Simulation summary

r²SCAN run on Pb2 S1 Se5 Sn4 (space group Cm), under uniaxial strain of -1.5% in the [001] direction (remark: doubtful: the cell's symmetry or starting geometry may have kept it from a lower structure) finished: a = 22.22 Å, b = 4.278 Å, calculated density = 6.557 g/cm^3, mean distance to the closest neighbouring atom = 2.867 Å, minimum first-shell coordination distance d_min of S = 2.697 Å, maximum distance from S to its first-shell neighbors = 3.219 Å
GGA-PBEsol run on Fe6 Ge4 Li1 (space group R-3m), biaxial ε∥ = +1.5%, (0001) plane finished: a = 5.035 Å, c-axis lattice parameter = 19.00 Å, calculated density = 7.555 g/cm^3, mean distance to the closest neighbouring atom = 2.435 Å, minimum first-shell coordination distance d_min of Li = 2.414 Å, maximum distance from Li to its first-shell neighbors = 2.414 Å [observed: unstrained Fe6 Ge4 Li1 (monoclinic, C2/m): density 7.1 g/cm³ (directly measured, not X-ray density); unstrained Fe6 Ge4 Li1 (R-3m): a = 5.052, c = 19.675 Å (powder X-ray diffraction)]
GGA-PBEsol run on ordered In0.25Al0.75As (space group Cm), under uniaxial strain of -1% in the [001] direction finished: a = 13.58 Å, b = 4.102 Å, c-axis lattice parameter = 7.005 Å, calculated density = 4.285 g/cm^3, mean distance to the closest neighbouring atom = 2.469 Å, minimum first-shell coordination distance d_min of In = 2.587 Å
rev-vdW-DF2 run on As1 Ge2 Sb1 Te5 (space group P3m1), biaxial ε∥ = +1.6%, (0001) plane finished: a = 4.280 Å, c-axis lattice parameter = 16.61 Å, calculated density = 6.174 g/cm^3, mean distance to the closest neighbouring atom = 2.976 Å, minimum first-shell coordination distance d_min of Sb = 3.022 Å, maximum distance from Sb to its first-shell neighbors = 3.188 Å